DFT results

| Crystal | Space group | System | Theory | Remark | Maximum zone-center phonon frequency (no LO-TO splitting) [cm^-1] | experiment |
|---|---|---|---|---|---|---|
| ScSb2O4Cl | P4/mmm, No. 123 | - | PET-OMat-S+D3(BJ) (machine-learned potential) | without LO-TO splitting | 569 | - |
| ordered In0.4Ga0.6N | R3m, No. 160 | - | PET-OMAD-S (machine-learned potential) | without LO-TO splitting | 687 | - |
| CaAs3 | C2/m, No. 12 | - | PET-MAD-S 1.6 (machine-learned potential) | without LO-TO splitting | 244 | - |
| monoclinic VBiO4 | C2/c | - | r²SCAN | without LO-TO splitting | 825 | highest zone-centre phonon = 826 cm⁻¹ (monoclinic scheelite (clinobisvanite), powder, Raman spectroscopy) |
| CaF2-type nickel disilicide | - | +2.4% biaxial strain in the (111) plane | GFN1-xTB (tight binding) | without LO-TO splitting | 203 | - |
| AgSeO3 | P2_1/m, No. 11 | +1.5% biaxial strain in the (001) plane | MACE-MPA-0 (machine-learned potential) | without LO-TO splitting | 795 | - |
| scheelite-type lutetium orthovanadate | - | at 20 GPa | GGA-PBEsol | without LO-TO splitting | 881 | LuVO4 (I41/a) at ambient pressure: highest zone-centre phonon = 830 cm⁻¹ (Raman) |
| W2MoS6 | Cm, No. 8 | -1.2% biaxial strain in the (001) plane | rVV10 | without LO-TO splitting | 429 | - |
| antifluorite lithium oxide | - | +3% uniaxial strain along [111] | GGA-PBEsol | without LO-TO splitting | 530 | unstrained Li2O (antifluorite, Fm-3m): highest zone-centre phonon = 520 cm⁻¹ (powder, Raman spectroscopy) |
| AlGa2NO7 | Cm, No. 8 | - | GGA-PBEsol | without LO-TO splitting | 1372 | - |
| BaSrScTaO6 | Cm, No. 8 | - | r²SCAN | without LO-TO splitting | 829 | - |
| C | R-3m | +2.4% uniaxial strain along [0001] | r2SCAN+rVV10 | doubtful: the k-mesh, or the interpolation on it, may be too coarse; without LO-TO splitting | 1612 | unstrained C (diamond, Fd-3m): highest zone-centre phonon = 1332 cm⁻¹ (single crystal, Raman) |
| Ni3Pd | I4/mmm, No. 139 | - | r²SCAN | without LO-TO splitting | 271 | - |
| LaLuTa2O8 | C2, No. 5 | - | HSE | without LO-TO splitting | 825 | - |
| Y2PdCuAl4 | Amm2, No. 38 | - | PET-MAD-S 1.6 (machine-learned potential) | without LO-TO splitting | 355 | - |
| Ga2TeS | P-3m1 | +6.75% shear strain between [1-100] and [0001] | rVV10 | without LO-TO splitting | 287 | - |